DFT results

We ran HSE06 on Ba4 Sn1 (space group No. 87) and found that its lowest q = 0 optical phonon frequency ν$_{opt}$ (minus sign if imaginary) is 41.39 cm-1.

We ran HSE06 on Al1 W5 (space group No. 12) and found that its calculated electronic band gap is 0.00 eV.

Experiment gives Fe1 Ir3 (chengdeite, Pm-3m) a density of 19.3 g/cm³ (X-ray density). We ran PBEsol on Fe1 Ir3 (space group No. 63) and found that its unit-cell edge length a is 5.379 Å, its unit-cell parameter b is 9.306 Å, its unit cell dimension c is 4.278 Å, its density is 19.62 g/cc and its avg. NN distance r$_{NN}$ is 2.625 Å.

We ran HSE06+D3 on C$_5$H$_4$N$_2$O$_3$Te$_2$ (space group No. 2) (pressure: 2 GPa) and found that its unit-cell edge length a is 6.341 Å, its unit-cell parameter b is 7.700 Å, its unit cell dimension c is 8.773 Å, its density is 3.397 g/cc, its avg. NN distance r$_{NN}$ is 1.273 Å and its average distance from the Te site to its 2 nearest neighbors is 2.100 Å.

When Co1 Mn1 Pd2 (space group No. 139) is calculated with SevenNet-l3i5 (machine-learned potential), the mean atomic volume is 14.1 Å³ per atom.

When Cd3 Pb3 S1 Se5 (space group No. 156) is calculated with r2SCAN, the ΔE$_f$ is -0.66 eV per atom.

We ran PBEsol on Cr1 Cu1 Te2 (space group No. 166) and found that its net magnetic moment μ is 0.75 Bohr magnetons per atom.

When Ga1 U1 Zn1 (space group No. 194) is calculated with PBEsol+D3(BJ)-ATM, the density of states within about 0.2 eV of the Fermi energy is 1.288 states/eV per atom, the DOS spin polarization near E$_F$ is 28.99 % and the largest local spin magnetic moment μ$_{spin}$ is 1.791 μ_B.

When Ir2 Nb1 O8 V1 (space group No. 47) is calculated with LDA, the ΔE$_f$ is -2.08 eV per atom.

We ran BEEF-vdW on Mg7Zn (space group P-6m2) (+0.5% uniaxial strain along [1-100]) and found that its ΔE vs. the undeformed cell is 0.061 meV/atom and its σ (uniaxial, tension positive) is 0.319 GPa.

When Cu3 Pt3 Rh2 (space group No. 21) (fixed Rh$_2$Ir$_3$Pt$_3$ cell) is calculated with LDA, the density of states within about 0.2 eV of the Fermi energy is 1.364 states/eV per atom.

When TiMoCo5Pt (space group Pmm2) is calculated with HSEsol, the density of states within about 0.2 eV of the Fermi energy is 0.503 states/eV per atom.

When Ag2 Hg1 Pb1 S2 Te2 (space group No. 5) is calculated with LDA (remark: doubtful: it includes the strain energy of another functional's geometry), the ΔE$_f$ is -0.08 eV per atom.

Experiment gives ZnAl2O4 (Fd-3m) a highest zone-centre phonon of 758 cm⁻¹ (single crystal, Raman). We ran PBEsol on zinc aluminate (space group No. 111) (remark: without LO-TO splitting) and found that its highest phonon wavenumber at q = 0 (without LO–TO splitting) is 730 cm-1.

In experiments on As4S3 (Pnma), a = 9.12, b = 7.99, c = 10.1 Å (diffraction, on the paper's own axes). When dimorphite (As4S3) (space group Pnma) is calculated with HSE06+D3, the unit-cell edge length a is 9.353 Å, the unit-cell parameter b is 8.149 Å, the avg. NN distance r$_{NN}$ is 2.214 Å, the minimum first-shell coordination distance d$_{min}$ of S is 2.209 Å and the longest S–neighbour distance in the first coordination sphere is 2.235 Å.

When Co1 Fe1 Ni6 (space group No. 25) is calculated with PBEsol (remark: doubtful), the net magnetic moment μ is 1.02 Bohr magnetons per atom.

We ran PBEsol on Mg2 O3 Zn1 (space group No. 139) (+0.5% (100) biaxial strain) and found that its ΔE vs. the undeformed cell is 0.446 meV/atom and its avg. in-plane stress (+ = tension) is 1.784 GPa.

Experimentally, unstrained Cu2CdGeSe4 (α, stannite type, I-42m) has a = 5.748, c = 11.053 Å and a density of 5.45 g/cm³. We ran r2SCAN on stannite copper cadmium germanium selenide (space group No. 121) (under uniaxial strain of -2.4% in the [110] direction) and found that its unit-cell edge length a is 5.708 Å, its unit cell dimension c is 11.26 Å, its density is 5.685 g/cc, its avg. NN distance r$_{NN}$ is 2.432 Å, its minimum first-shell coordination distance d$_{min}$ of Cu is 2.403 Å and its longest Cu–neighbour distance in the first coordination sphere is 2.405 Å.

When Ag1 Ba1 Bi1 Sr1 (space group No. 216) ((111) biaxial strain, ε$_∥$ = +2%, ε$_⊥$ = 0) is calculated with HSE06, the calculated E$_g$ (direct) is 0.532 eV, the ΔE vs. the undeformed cell is 5.343 meV/atom and the avg. in-plane stress (+ = tension) is 1.248 GPa.

We ran LDA on Mg2 Y3 (space group No. 123) (pressure: 6 GPa) and found that its density of states within about 0.2 eV of the Fermi energy is 1.209 states/eV per atom.

When Co2 Ga3 Mg2 (space group No. 12) (+1% (001) biaxial strain) is calculated with r2SCAN, the mean atomic volume is 15.3 Å³ per atom.

We ran LDA on Al1 Ga1 P1 Sb1 (space group No. 156) (under +3.38% shear between [0001] and [11$\bar{2}$0]) (remark: without LO-TO splitting) and found that its highest phonon wavenumber at q = 0 (without LO–TO splitting) is 422 cm-1.

We ran MACE-MPA-0 (machine-learned potential) on Co5 Cr1 (space group No. 123) and found that its mean atomic volume is 10.8 Å³ per atom.

When Re1 S6 V2 (space group No. 8) (under uniaxial strain of -0.75% in the [010] direction) is calculated with HSE06+D3(BJ), the calculated electronic band gap is 0.00 eV.

We ran TM on Ag1 Hf1 Mg1 Nb1 (space group No. 99) and found that its reflectivity at 589 nm is 60.88 %, its n at 589 nm is 2.475, its imaginary part of the refractive index at 589 nm is 3.637, its n at 193 nm is 1.226 and its imaginary part of the refractive index at 193 nm is 2.012.

We ran PBEsol on Cr1 Ni3 S6 (space group No. 148) (fixed CrMn$_3$S$_6$ cell) and found that its density of states within about 0.2 eV of the Fermi energy is 0.725 states/eV per atom, its DOS spin polarization near E$_F$ is 13.21 % and its largest local spin magnetic moment μ$_{spin}$ is 1.762 μ_B.

When Pt6InGe (space group Fmmm) is calculated with SevenNet-0 (machine-learned potential), the mean atomic volume is 16.2 Å³ per atom.

We ran LDA on Zr2FeNi9 (space group P4/mmm) and found that its net magnetic moment μ is 0.40 Bohr magnetons per atom.

When zinc polonide (space group No. 186) (+1% (0001) biaxial strain) is calculated with HSE06, the calculated E$_g$ (direct) is 0.426 eV, the ΔE vs. the undeformed cell is 1.430 meV/atom and the avg. in-plane stress (+ = tension) is 0.855 GPa.

We ran rev-vdW-DF2 on vanadium diselenide (space group No. 164) (AFM, alternating (10$\bar{1}$0) planes) and found that its mean atomic volume is 19.6 Å³ per atom.

When WSeTe (space group P-6m2) is calculated with r2SCAN+D3(BJ), the mean atomic volume is 22.9 Å³ per atom.

When B1 C2 Mo2 Sc2 (space group No. 1) is calculated with HSE03, the mean atomic volume is 13.3 Å³ per atom.